Simulation summary

PtMn3 (space group Pm-3m) by LAK (remark: not the ground state) -> density of states within about 0.2 eV of the Fermi energy 0.726 states/eV per atom, degree of spin polarisation around EF -61.52 %, maximum atom-resolved spin moment 4.049 μB; vs expt.: ordered moment = 3 μB (for Mn, give or take 0.3, at 77 K, by neutron diffraction, on a powder)
PtCu5 (space group P2/m) by DFT (PBE) -> atomic volume 12.7 Å³/atom
AlGa3In2As6 (space group P1, No. 1), under biaxial strain of +1.2% in the (001) plane by r2SCAN meta-GGA -> reciprocal of the direction-averaged inverse hole effective mass 0.120 m_0, E_strain 3.171 meV/atom, mean in-plane normal stress in the tension-positive convention 1.774 GPa
AgCuAl2 (space group Pmm2) by DFT (PBEsol) -> formation energy from the elements -0.08 eV/atom
ilmenite-type MgGeO3 (space group R-3, No. 148) by SevenNet-l3i5 (machine-learned potential) -> formation energy from the elements -2.12 eV/atom; vs expt.: MgGeO3 (phase not stated): formation enthalpy = -1208.3 kJ/mol (298 K)
Ge7Sn (space group P3m1) by GFN1-xTB (tight binding) -> G_VRH 25.81 GPa, isotropic Young's modulus in the Voigt–Reuss–Hill (VRH) scheme 68.61 GPa, c11 99.52 GPa, c12 52.46 GPa, c13 44.55 GPa, c33 121.5 GPa
HfSiO4 (space group Cmmm, No. 65), under biaxial strain of -3% in the (001) plane by PET-OMAD-S (machine-learned potential) -> atomic volume 9.7 Å³/atom; vs expt.: unstrained HfSiO4 (I41/amd): volume = 10.73 Å³/atom (diffraction)
GaBNAs (space group P-6m2, No. 187), under 0.5 GPa by r2SCAN+rVV10 -> atomic volume 17.1 Å³/atom
CaMnOS (space group Pmmm) by MACE-MPA-0 (machine-learned potential) (remark: without LO-TO splitting) -> highest-frequency Γ mode without LO–TO splitting 391 1/cm
TaInAg2O5 (space group P4mm, No. 99), under 5 GPa by r2SCAN meta-GGA -> volume change -4.519 %
SnZnO2, sheet by DFT-LDA -> average in-plane Young's modulus Y2D 36.48 N/m
MnCr5O12 (space group C2, No. 5) by r2SCAN meta-GGA -> maximum atom-resolved spin moment 3.950 μB
Mn2SrAs2 (space group P-3m1, No. 164), under biaxial strain of +1% in the (0001) plane by PET-OMat-S (machine-learned potential) (remark: not the ground state) -> E_strain 0.876 meV/atom, mean in-plane normal stress in the tension-positive convention 0.670 GPa
CdZn5STe5 (space group P3m1) by Stillinger-Weber (force field) -> lowest Γ-point phonon frequency excluding acoustic modes (imaginary reported as negative) 29.44 1/cm
Al4NSb3 (space group Amm2) by DFT-LDA -> atomic volume 22.7 Å³/atom
Pb2O3 (space group Cmcm, No. 63), under uniaxial strain of +2% in the [100] direction by PBE0@PBE -> calculated lowest direct bandgap 2.311 eV